Computed values

Experiment gives CdZn3O4 (alloy, P63mc) a band gap of 2.46 eV (film, near-band-edge luminescence). PBEsol gives monoclinic CdZn₃O₄ (#8) a calculated bandgap energy of 0.25 eV.
Measurements on AlTaO4 (C2/m) at ambient pressure find a volume of 11.73 Å³/atom (diffraction). PBEsol gives tetragonal AlTaO₄ (#115) (at 4.5 gigapascals) a cell volume per atom of 9.6 Å^3/atom.
PBEsol gives orthorhombic Ba₂MnVO₆ (#25) ((001) biaxial strain, ε = +3%) a cell volume per atom of 12.5 Å^3/atom.
LDA predicts that tetragonal CaCdF₄ (#123) ((100)-plane biaxial strain: +1.6%, cell clamped out of plane) has a hole effective mass m_h* harmonically averaged over directions of 1.947 m_e, an E_strained − E_unstrained of 4.911 meV per atom and a ⟨σ_∥⟩ (tension positive) of 3.643 GPa.
PBE predicts that orthorhombic Cu₅NiSn₂ (#25) (-1.6% strain applied along the [010] axis) has a unit-cell parameter a of 4.346 angstrom, a unit-cell parameter b of 5.325 angstrom, a cell length c of 4.903 angstrom, a crystal density of 8.983 g/cm³, a nearest-neighbor distance averaged over all atoms of 2.620 angstrom and a d_min(Sn–first shell) of 2.665 angstrom.
PET-MAD-S 1.6 (machine-learned potential) gives cubic NiMg (#221) an arithmetic mean of the Voigt and Reuss shear moduli of 30.84 GPa, an E_VRH of 82.68 GPa, a C11 of 94.88 GPa, a C12 of 82.07 GPa, a C44 of 74.88 GPa and a ν_VRH of 0.340.
PBEsol predicts that L12 TiNi3 (Pm-3m) has a unit-cell parameter a of 3.561 angstrom, a crystal density of 8.238 g/cm³ and a nearest-neighbor distance averaged over all atoms of 2.518 angstrom.
PW91 predicts that a nanosheet of Bi₃SbS₆ (remark: doubtful) has a VBM depth below vacuum of 6.03 eV.
SevenNet-l3i5 (machine-learned potential) predicts that As2SiO5 (Cmc21) has an arithmetic mean of the Voigt and Reuss shear moduli of 38.62 GPa and an E_VRH of 94.26 GPa.
LAK gives rhombohedral VWCN (#160) (-2% strain applied along the [0001] axis) a calculated bandgap energy of 0.00 eV.
MACE-MPA-0 (machine-learned potential) gives orthorhombic Hf₄Ti₄Si₅ (#65) ((001) biaxial strain, ε = -1.5%) (remark: doubtful: it relaxed to a cell whose proportions differ from the given one's by over 8%) a cell volume per atom of 18.2 Å^3/atom.
MACE-MPA-0 (machine-learned potential) gives orthorhombic Cu₄PdNiSn₂ (#25) ((001)-plane biaxial strain: -3%, cell clamped out of plane) an E_strained − E_unstrained of 25.87 meV per atom and a ⟨σ_∥⟩ (tension positive) of -10.49 GPa.
PBE+D3(BJ) gives rhombohedral Bi₃SbTe₆ (#160) a unit-cell parameter a of 4.357 angstrom, a cell length c of 60.36 angstrom, a crystal density of 7.602 g/cm³, a nearest-neighbor distance averaged over all atoms of 3.084 angstrom, a d_min(Sb–first shell) of 3.019 angstrom and a largest Sb–ligand distance in the first coordination shell of 3.163 angstrom.
MACE-MPA-0 (machine-learned potential) predicts that tetragonal Pb₄AlRuTa₂O₁₂ (#139) has an arithmetic mean of the Voigt and Reuss shear moduli of 74.39 GPa, an E_VRH of 194.7 GPa, a C11 of 275.0 GPa, a C12 of 136.8 GPa, a C13 of 116.0 GPa and a C33 of 245.0 GPa.
PBE0@PBE predicts that a nanosheet of MoS₂ has a CBM depth below vacuum of 3.45 eV.
PET-OMat-S (machine-learned potential) gives Rb3NaMg4F12 (Im-3m) (+2.25% biaxial strain in the (111) plane) an E_strained − E_unstrained of 5.633 meV per atom and a ⟨σ_∥⟩ (tension positive) of 2.858 GPa.
r2SCAN gives orthorhombic Cd₂HgSTe₂ (#44) (-1.6% strain applied along the [001] axis) a calculated min. direct gap of 0.514 eV.
MACE-MPA-0 (machine-learned potential) gives rhombohedral Y₂Pt₂PSb (#160) (remark: without LO-TO splitting) a highest-frequency Γ mode without LO–TO splitting of 218 1/cm.
LDA predicts that monoclinic Sr₂ZrSnO₆ (#12) (remark: doubtful: it includes the strain energy of another functional's geometry) has a formation energy of -3.19 eV atom⁻¹.
PBE predicts that monoclinic SnGe₃Si₂N₈ (#6) (+0.75% strain applied along the [100] axis) (remark: doubtful: the result may have an error that comes from the set-up or the analysis) has a largest N–ligand distance in the first coordination shell of 2.013 angstrom.
Experimentally, MgSiO3 (P21/c) has a volume of 10.45 Å³/atom (diffraction). SevenNet-l3i5 (machine-learned potential) predicts that clinoenstatite (MgSiO₃) (#14) has a cell volume per atom of 10.8 Å^3/atom.
r²SCAN+rVV10 gives Ge4STe3 (Pm) (+4.5% biaxial strain in the (010) plane, other dimensions held) (remark: doubtful) an E_strained − E_unstrained of 14.25 meV per atom.
In the lab, InN (P63mc) shows a volume of 15.39 Å³/atom (diffraction). GFN1-xTB (tight binding) predicts that InN has a cell volume per atom of 17.4 Å^3/atom.
PET-MAD-S 1.6+D3(BJ) (machine-learned potential) predicts that monoclinic H₃TeCCl₃ (#14) (-1% strain applied along the [010] axis) has an E_strained − E_unstrained of 0.022 meV per atom and a σ_uniaxial (tensile > 0) of -0.071 GPa.
vdW-DF-cx predicts that orthorhombic TaNbN₂ (#44) has a cell volume per atom of 10.7 Å^3/atom.
GFN1-xTB (tight binding) gives orthorhombic Pb₈SSe₇ (#38) (remark: without LO-TO splitting) a highest-frequency Γ mode without LO–TO splitting of 224 1/cm.
LDA predicts that cubic Ag₂LiScCl₆ (#225) has a hole effective mass m_h* harmonically averaged over directions of 1.182 m_e.
MACE-MPA-0 (machine-learned potential) gives trigonal MgZn₂Se₃ (#156) a formation energy of -0.89 eV atom⁻¹.
HSEsol gives TaVO5 (P2/m) a calculated min. direct gap of 2.592 eV.
PBE predicts that C15b Laves phase MgCu₄Sn (+0.75% strain applied along the [110] axis) has a cell volume per atom of 14.9 Å^3/atom.
LDA gives orthorhombic NaSrTa₂O₆ (#65) ((001) biaxial strain, ε = +2%) a DOS within ~0.2 eV of E_F of 0.167 states/eV per atom, an E_strained − E_unstrained of 8.246 meV per atom and a ⟨σ_∥⟩ (tension positive) of 5.785 GPa.
LDA gives trigonal Sn₆C₅Ge (#156) (at 2 gigapascals) a DOS within ~0.4 eV of E_F of 0.165 states/eV per atom.